DFT results

formula; space group; system; method; remark; result; measured
KMn2SnBr8; P-3; -; HSE06 hybrid DFT; -; calculated band gap 0.59 eV; -
ZnRu2Sc3; P-3m1; -; r2SCAN meta-GGA; -; "reflectance (450 nm) 42 %; reflectance (550 nm) 46 %; reflectance (633 nm) 49 %; reflectance (650 nm) 49 %"; -
AgIrZrSc; F-43m; 193Ir Mössbauer parameters; r2SCAN meta-GGA; -; "isomer shift against Ir metal (Ir) 1.89 mm/s; quadrupole splitting (Ir) 0.00 mm/s"; -
PdCoSr2N; P4/mmm; -; r2SCAN meta-GGA; -; bulk modulus 71 GPa; -
LaZrTi; P4/nmm; -; r2SCAN meta-GGA; -; "nearest neighbours (Ti–Ti) 2.74 Å; nearest neighbours (Zr–Ti) 2.90 Å; nearest neighbours (La–Zr) 3.45 Å"; -
EuSr2SbO6; R-3; -; r2SCAN meta-GGA; -; "nearest neighbours (Sb–O) 1.99 Å; nearest neighbours (Eu–O) 2.28 Å; nearest neighbours (Sr–O) 2.52 Å"; -
Ta3CoS6; P6_322; -; r2SCAN meta-GGA; metallic, and in good metals electrons carry most of the heat; "bulk over shear modulus 1.38; longitudinal sound speed 4.86 km/s; transverse sound speed 2.95 km/s; mean sound speed 3.26 km/s; Debye temperature 375 K; minimum lattice thermal conductivity 0.89 W/(m K)"; -
Ge2VF8; P-1; -; r2SCAN+U+rVV10; -; "electron density of states mass 21 m_e; effective density of conduction states at 300 K 2.4e+21 per cm³; distance to the next conduction band of its spin 0.02 eV; hole mass 1.6 m_e; hole density of states mass 2.1 m_e; effective density of valence states at 300 K 7.4e+19 per cm³"; -
Cu2LaCaO5; P4/mmm; -; r2SCAN meta-GGA; -; volume 11.5 Å³/atom; -
half-Heusler InLiGe; -; -; r2SCAN meta-GGA; -; formation energy -0.33 eV/atom; -
GdCsPo2; R-3m; -; r2SCAN+rVV10 shifted to the HSE06 gap; -; "calculated onset above band gap 0.30 eV; onset of direct absorption at 10 per μm 2.49 eV; direct absorption at 589 nm 1.7 per μm; efficiency of an ideal solar cell 0.5 μm thick by direct absorption 20.0 %"; -
Ru6MgSi5; Immm; -; r2SCAN meta-GGA; -; "mean Bader basin volume (Mg) 4.5 Å³; mean Bader basin volume (Ru) 16.0 Å³; mean Bader basin volume (Si) 10.0 Å³"; -
C16H16N4O6S2; P-1; -; HSE06 hybrid DFT; -; "calculated least direct gap 3.91 eV; calculated band gap with spin-orbit coupling 3.75 eV"; -
SnZrSrBaO6; F-43m; -; r2SCAN meta-GGA; -; "shear modulus 98.6 GPa; Young's modulus 247 GPa; Poisson ratio 0.25; density 6.24 g/cm³; hydrostatic bulk modulus 165 GPa; universal anisotropy index 0.05"; -
C4H2Cl2N2; P21/c; -; r2SCAN+rVV10; -; volume 13.5 Å³/atom; volume 14.54 Å³/atom (294 K, diffraction)
strontium orthogermanate (Sr2GeO4); Ama2; -; r2SCAN meta-GGA; -; bulk modulus 78 GPa; -
SrCoRhSi2; I-4m2; -; r2SCAN meta-GGA; -; "elastic constant (C11) 220 GPa; elastic constant (C12) 80.1 GPa; elastic constant (C13) 51.9 GPa; elastic constant (C33) 75.3 GPa; elastic constant (C44) 81.1 GPa; elastic constant (C66) 102 GPa"; -
Sn4Zn3MgCa2; P-4m2; -; r2SCAN meta-GGA; -; "electrons per atom (filled shells, Zn 3d) 10; band centre from the Fermi level (filled shells, Zn 3d) -8.03 eV; electrons per atom (filled shells, Sn 5s) 1.7; band centre from the Fermi level (filled shells, Sn 5s) -7.73 eV; electrons per atom (filled shells, Sn 5p) 3.8; band centre from the Fermi level (filled shells, Sn 5p) -2.93 eV"; -
Bi2In3Sr2; C2/m; -; r2SCAN+rVV10; -; "electrons per atom (filled shells, In 5s) 1.4; band centre from the Fermi level (filled shells, In 5s) -5.34 eV; electrons per atom (filled shells, In 5p) 2.2; electrons per atom (filled shells, Bi 6s) 1.8; band centre from the Fermi level (filled shells, Bi 6s) -11.02 eV; electrons per atom (filled shells, Bi 6p) 3.8"; -
Cr2CuBaO8; P-1; -; r2SCAN meta-GGA; -; "gap slope with pressure -65.1 meV/GPa; calculated gap slope with log volume 3.09 eV; calculated least direct gap slope with log volume 2.88 eV; log moment slope with log volume -0.03; hydrostatic bulk modulus 47.4 GPa"; -
K2RbCs3As2; P3m1; -; r2SCAN+SOC; -; "valence spin splitting 0.00 meV; conduction spin splitting 0.00 meV"; -
Cu3MnTe2S2; Cmm2; -; r2SCAN meta-GGA; -; formation energy -0.32 eV/atom; -
Rh3Sr3P; C2/m; -; r2SCAN meta-GGA; -; "unscreened plasma energy of free electrons 2.08 eV; least unscreened plasma energy over polarisations 1.84 eV; lowest plasmon 11.21 eV; sunlight absorbed by an opaque piece 53 %; daylight through a 10 nm film 30 %; width of hyperbolic range 0.00 eV"; -
MoW2NbB4; Amm2; -; r2SCAN meta-GGA; -; mean interband ε2 from 800 to 2500 nm 51; -